DFT results

In8P4As3Sb (P3m1) by DFT (LDA) -> enthalpy of formation -0.2 eV atom⁻¹
CsMg4Bi3 (P4/mmm, No. 123) by DFT-HSE06 (remark: without LO-TO splitting) -> highest Γ-point phonon frequency 260 cm^-1
Ca3PBr3 (Pm-3m) by DFT-HSE06 -> computed band gap 2.6 eV
SnPtO4 (Cmmm, No. 65) by DFT-r2SCAN (remark: doubtful: the gap is so narrow that the bands may be inverted) -> hole eff. mass (directional harmonic avg.) 1.539 m_0
CsKCd2SPo2 (Cm) by DFT-r2SCAN -> electron effective mass 0.17 m_0
ordered NaMgSb0.5P0.5 (P4/nmm, No. 129), 2 + 2 superlattice by DFT-PBEsol -> electron effective mass 0.15 m_0
InSiS3 (P-31m, No. 162), +0.5% biaxial strain in the (0001) plane by rVV10 -> lowest optical phonon frequency at Γ (imaginary shown as negative) 44.89 cm^-1
Ga6P2As3Sb (Pmm2), on the lattice of In6P2As3Sb by HISS -> computed band gap 0.0 eV
SrSi2 (P63/mmc, No. 194) by DFT-PBEsol -> average volume per atom 22 Å³ per atom [experimental value: SrSi2 (P4332): volume 23.04 Å³/atom (diffraction)]
Ta2O5 (Pmmn, No. 59), at 5 GPa by DFT-HSE06 -> longest center-to-vertex distance in the Ta coordination polyhedron 2.183 angstrom, relative change in volume ΔV/V0 -2.132 %
Ba3Sr3P3ICl2 (Cm, No. 8), -3.6% biaxial strain in the (001) plane by DFT-r2SCAN -> E_strained − E_unstrained 18.09 meV atom⁻¹, average in-plane stress (tensile positive) -2.396 GPa
Mn6SSe2Te3 (Pm, No. 6), on the lattice of Mg6SSe2Te3 by r2SCAN+rVV10 -> largest local magnetic moment (spin contribution) 4.579 Bohr magnetons
BaAg2SiSe4 (I-42m, No. 121) by HISS -> lowest optical phonon frequency at Γ (imaginary shown as negative) 23.90 cm^-1
half-Heusler TiFeTe by DFT-HSE06 -> computed band gap 2.1 eV
ZnCd2Al3Bi3S3 (Cm, No. 8) by r2SCAN+D3(BJ)-ATM -> computed band gap 0.0 eV
HfWS2Te2 (P3m1, No. 156) by DFT-HSE06 -> density of electronic states g(E) within roughly 0.2 eV on either side of the Fermi level 0.230 states/eV per atom
post-perovskite MgGeO3 (Cmcm, No. 63), -0.5% biaxial strain in the (100) plane by DFT-PBEsol -> ε(0) 19 [experimental value: unstrained MgGeO3 (Pbca): static permittivity 6.8 (polycrystal, microwave dielectric measurement)]
Hf2NbAs (P4/mmm, No. 123) by rVV10 -> density of electronic states g(E) within roughly 0.2 eV on either side of the Fermi level 0.631 states/eV per atom, average Fermi velocity 4.099 10⁵ m/s
Lu2CN2O2 (P63/mmc, No. 194) by mBEEF -> electron effective mass 0.65 m_0
Zr4CN3 (Pm) by DFT-HSE06 -> density of electronic states g(E) within roughly 0.2 eV on either side of the Fermi level 0.308 states/eV per atom
CaPd2P4 (I4/mmm, No. 139) by DFT-HSE06 -> computed band gap 0.0 eV
ZrNbGe (P4/nmm, No. 129) by DFT-HSE06 -> density of electronic states g(E) within roughly 0.4 eV on either side of the Fermi level 0.332 states/eV per atom, ω_max(Γ) of the simulation cell 294.7 cm^-1
AgBS2 (I-42d, No. 122) by DFT-HSE06 -> computed band gap 3.0 eV
Nb3CN2 (Amm2) by RPA@r2SCAN -> enthalpy of formation -0.9 eV atom⁻¹